Zr2Ti2CrN5 (space group Cm), spins 120° spiral by DFT (PBEsol) -> volume per atom 10.1 Å³ per atom
Al2CuPSe2 (space group I-4m2) by MS-B86bl -> volume per atom 21.5 Å³ per atom
GePtO4 (space group I41md) by DFT (PBEsol) -> volume per atom 10.1 Å³ per atom
RuSi (space group Fm-3m) by PET-OMat-S (machine-learned potential) -> volume per atom 14.6 Å³ per atom
Pd9MnTa2 (space group I4/mmm), uniaxial [100] strain of -1.2% by DFT (r2SCAN) (remark: not the ground state) -> volume per atom 15.0 Å³ per atom
In5NiY (space group P4/mmm) by DFT (r2SCAN) -> volume per atom 22.3 Å³ per atom
Cu3Co (space group Pm-3m), ferromagnetic alignment by DFT (r2SCAN) (remark: doubtful) -> volume per atom 11.6 Å³ per atom
ordered As2Te1.5S1.5 (space group Cm), +2.4% (001) biaxial strain by MACE-MPA-0+D3(BJ) (machine-learned potential) -> volume per atom 25.9 Å³ per atom
SrO2 (space group I4/mmm), uniaxial [100] strain of -1% by DFT (PBEsol) -> volume per atom 13.6 Å³ per atom; vs measured: unstrained SrO2 (I4/mmm): volume = 13.76 Å³/atom (diffraction)
tetragonal TiCaO3 perovskite, uniaxial [110] strain of -0.75% by hybrid DFT (HSE06) -> volume per atom 11.1 Å³ per atom; vs measured: unstrained TiCaO3 (I4/mcm): volume = 11.76 Å³/atom (298 K, diffraction)
Sn4Pt (space group Ccce), uniaxial [100] strain of -0.5% by HSE12 -> volume per atom 23.3 Å³ per atom; vs measured: unstrained Sn4Pt (Ccce): volume = 23.39 Å³/atom (diffraction)
Sn4Pt3Ni5Zr4 (space group P-43m) by r²SCAN+rVV10 -> volume per atom 16.4 Å³ per atom
RhTa4Si (space group I422) by DFT (r2SCAN) -> volume per atom 16.6 Å³ per atom
Bi2Ge3O9 (space group P63/m), -1.2% (11-20) biaxial strain by rev-vdW-DF2 -> volume per atom 14.8 Å³ per atom; vs measured: unstrained Bi2Ge3O9 (P63/m): volume = 14.86 Å³/atom (diffraction)
Ni8Co2Ir (space group C2/m), uniaxial [010] strain of -3% by PET-OMat-S (machine-learned potential) -> volume per atom 11.1 Å³ per atom
Al4NiMn3 (space group C2/m) by DFT (r2SCAN) -> volume per atom 13.3 Å³ per atom
Li2Nb2SeS5 (space group Cm) by DFT (PBEsol) -> volume per atom 17.1 Å³ per atom
Fe4UB (space group P6/mmm) by DFT (PBEsol) (remark: doubtful) -> volume per atom 11.5 Å³ per atom
In2Au8Sb (space group C2/m) by DFT (PBEsol) -> volume per atom 19.4 Å³ per atom
ordered Si0.375Ge0.625O2 (space group P1), under 6 GPa pressure by DFT (PBEsol) -> volume per atom 11.7 Å³ per atom
CaRb2F2I2 (space group I4/mmm) by DFT (PBEsol) -> volume per atom 28.5 Å³ per atom
scheelite-type MoCaO4 (space group I41/a) by PET-MAD-S 1.6 (machine-learned potential) -> volume per atom 13.0 Å³ per atom; vs measured: volume = 12.99 Å³/atom (298 K, diffraction)
InCu2AgAu2 (space group P-6m2) by DFT (PBEsol) -> volume per atom 15.8 Å³ per atom
La5Ag4Sn (space group P4/mmm) by DFT (PBEsol) -> volume per atom 26.9 Å³ per atom
ZrTiSe4 (space group P2/m) by HSE06+D3(BJ) -> volume per atom 22.0 Å³ per atom; vs measured: volume = 23.13 Å³/atom (diffraction)
Cs3SbF6 (space group R3) by DFT (r2SCAN) -> volume per atom 23.4 Å³ per atom
Ti3Pt2NiSi3 (space group Cc) by DFT (r2SCAN) -> volume per atom 16.0 Å³ per atom
CuLaGe (space group P-6m2) by MACE-MPA-0 (machine-learned potential) -> volume per atom 22.5 Å³ per atom
Mo3Fe (space group Pm-3n) by AM05 -> volume per atom 14.2 Å³ per atom
U3Si (space group Pm-3m) by r²SCAN-L -> volume per atom 19.6 Å³ per atom; vs measured: volume = 20.52 Å³/atom (diffraction)
Sn4ZnFe2 (space group R-3m) by DFT (PBEsol) (remark: not the ground state) -> volume per atom 19.2 Å³ per atom
C7H3ClN2O2 (space group P-1), +1.5% biaxial strain in the (001) plane by rVV10 -> volume per atom 12.3 Å³ per atom; vs measured: unstrained C7H3ClN2O2 (P-1): volume = 12.91 Å³/atom (294 K, diffraction)